{"formula": "zinc blende ZnS", "case": "-3% biaxial strain in the (111) plane", "xc": "HSEsol", "calculated minimum direct band gap [eV]": 3.248, "experiment": "unstrained ZnS (β, F-43m): band gap = 3.6 eV (0 K)"}
{"formula": "hexagonal Ru5Al3 intermetallic", "sg": "P-6m2", "xc": "PBEsol", "volume [Å³/atom]": 14.0}
{"formula": "orthorhombic SnCd2Se2S2", "sg": "Fmm2", "xc": "PBEsol", "calculated VBM–CBM gap [eV]": 1.15}
{"formula": "cubic TaNi2Ga intermetallic", "sg": "Fm-3m", "xc": "HSE12s", "mean density of states in a window of roughly ±0.2 eV centred on EF [states/eV per atom]": 0.321, "mean magnitude of the group velocity on the Fermi surface [10⁵ m/s]": 5.618}
{"formula": "tetragonal Cd2AsI", "sg": "I-42d", "xc": "r2SCAN+D3(BJ)", "me* [m₀]": 0.11}
{"formula": "hexagonal Ti3Ir2NiGa3 intermetallic", "sg": "P-62m", "xc": "MACE-MPA-0 (machine-learned potential)", "bulk modulus B0 [GPa]": 146}
{"formula": "monoclinic In3Tl2Br3I2", "sg": "C2/m", "xc": "r²SCAN", "average high-frequency dielectric constant": 5.489, "direction-averaged n(0)": 2.343}
{"formula": "tetragonal zirconium niobium copper silicide (ZrNbCu2Si4)", "sg": "P4mm", "xc": "PET-OMAD-S (machine-learned potential)", "volume [Å³/atom]": 14.4}
{"formula": "chalcopyrite MgSiAs2", "sg": "I-42d", "case": "-3% biaxial strain in the (110) plane", "xc": "r²SCAN", "elastic strain energy [meV per atom]": 14.36, "⟨σ∥⟩ (tension positive) [GPa]": -3.201}
{"formula": "AuSb", "sg": "Fm-3m", "xc": "HSE06", "calculated VBM–CBM gap [eV]": 0.00}
{"formula": "orthorhombic W2Ru intermetallic", "sg": "Cmmm", "xc": "HSE06", "mean density of states in a window of roughly ±0.2 eV centred on EF [states/eV per atom]": 0.559}
{"formula": "orthorhombic MgCuAl intermetallic", "sg": "Imma", "case": "at 15 GPa", "xc": "HSE06", "lowest zone-center optical phonon frequency (negative if imaginary) [1/cm]": 120.7}
{"formula": "monoclinic Pb3Sn3S2Se4", "sg": "C2", "case": "+1% biaxial strain in the (010) plane, other dimensions held", "xc": "HSE06", "calculated VBM–CBM gap [eV]": 0.42}
{"formula": "rhombohedral Ta2W3Ni intermetallic", "sg": "R-3m", "xc": "HSE06", "remark": "doubtful: it includes the strain energy of another functional's geometry", "E_f [eV atom⁻¹]": 0.11}
{"formula": "L12 Ni3V", "xc": "SevenNet-l3i5 (machine-learned potential)", "volume [Å³/atom]": 11.2, "experiment": "Ni3V (I4/mmm): volume = 11.31 Å³/atom (diffraction)"}
{"formula": "monoclinic PtWS2Se2", "sg": "C2/m", "xc": "r2SCAN+rVV10", "volume [Å³/atom]": 20.3}